DFT results

[DFT-r2SCAN] Mg7IrPt2 intermetallic (P3m1, No. 156): intensity reflection coefficient at 450 nm = 62 %, intensity reflection coefficient at 550 nm = 67 %, intensity reflection coefficient at 633 nm = 68 %, intensity reflection coefficient at 650 nm = 68 %
[DFT-r2SCAN] Li2Mg3Ir2Al intermetallic (P-4m2, No. 115): intensity reflection coefficient at 450 nm = 59 %, intensity reflection coefficient at 550 nm = 62 %, intensity reflection coefficient at 633 nm = 66 %, intensity reflection coefficient at 650 nm = 66 %
[DFT-r2SCAN] TaNb2Ir intermetallic (P4_2/mmc, No. 131): ε_2 at 3 eV excluding the intraband (Drude) term = 20, ε_2 at 5 eV excluding the intraband (Drude) term = 12
[DFT-r2SCAN] scheelite-type samarium vanadate: 5d orbital population per Sm atom (occupied states) = 1.1, centroid of the occupied Sm 5d PDOS (E_VBM = 0) = -2.94 eV, 3d orbital population per V atom (occupied states) = 2.9, centroid of the occupied V 3d PDOS (E_VBM = 0) = -3.24 eV, 2p orbital population per O atom (occupied states) = 4.8, centroid of the occupied O 2p PDOS (E_VBM = 0) = -2.14 eV
[DFT-r2SCAN] AsC2Nb4Sn (P-6m2, No. 187): 2p orbital population per C atom (occupied states) = 3.2, C 2p-band center vs. E_F (occupied states) = -4.67 eV, 4s orbital population per As atom (occupied states) = 1.5, As 4s-band center vs. E_F (occupied states) = -11.93 eV, 4p orbital population per As atom (occupied states) = 3.6, As 4p-band center vs. E_F (occupied states) = -4.02 eV
[DFT-r2SCAN] Mg6PdIn3 intermetallic (P2_1/m, No. 11): density of states at the Fermi level = 0.36 per eV per atom
[DFT-HSE06] Sr2MnAsO6 (I4/m): calculated E_gap = 1.79 eV
[DFT-r2SCAN] C3La2N6 (R-3c, No. 167): 5d orbital population per La atom (occupied states) = 1.2, centroid of the occupied La 5d PDOS (E_VBM = 0) = -3.23 eV, 4f orbital population per La atom (occupied states) = 0.2, centroid of the occupied La 4f PDOS (E_VBM = 0) = -1.79 eV, 2p orbital population per C atom (occupied states) = 1.9, centroid of the occupied C 2p PDOS (E_VBM = 0) = -4.19 eV
[DFT-r2SCAN] CaAu2Zn3 intermetallic (C2/m, No. 12): mean Bader basin volume V_Bader of Ca = 14.9 Å^3, mean Bader basin volume V_Bader of Au = 28.3 Å^3, mean Bader basin volume V_Bader of Zn = 15.2 Å^3
[DFT-HSE06] magnesium bismuth nitride (Mg2BiN) (R-3m, No. 166): calculated E_gap with SO coupling = 0.00 eV
[DFT-r2SCAN] scandium copper phosphide (ScCuP2) (Fmm2, No. 42): maximum ρλ over the transport axes = 96.1 ×10⁻¹⁶ Ω m²
[r2SCAN+rVV10] terbium bromide (Tb5Br8) (C2/m, No. 12): cell volume per atom = 30.3 Å^3/atom; vs experiment: volume 30.01 Å³/atom (diffraction)
[DFT-r2SCAN] potassium lithium rhodium hydride (K2LiRhH6) (P-3m1, No. 164): conduction-band density-of-states effective mass = 1.9 m₀, CB effective density of states at 300 K = 6.3e+19 cm^-3, CB1–CB2 separation = 0.63 eV, energy spacing of the two uppermost valence bands = 0.00 eV
[DFT-r2SCAN] Ca2Cu3InGa4 (P-4m2): real part of the dielectric function at 633 nm = -11, dielectric loss factor ε″ at 633 nm wavelength = 17
[DFT-r2SCAN] PtAl intermetallic (C2/m, No. 12): mean Bader basin volume V_Bader of Pt = 24.0 Å^3, mean Bader basin volume V_Bader of Al = 5.2 Å^3
[DFT-r2SCAN] C2Hf4InP (P-6m2, No. 187): density of states at the Fermi level = 0.36 per eV per atom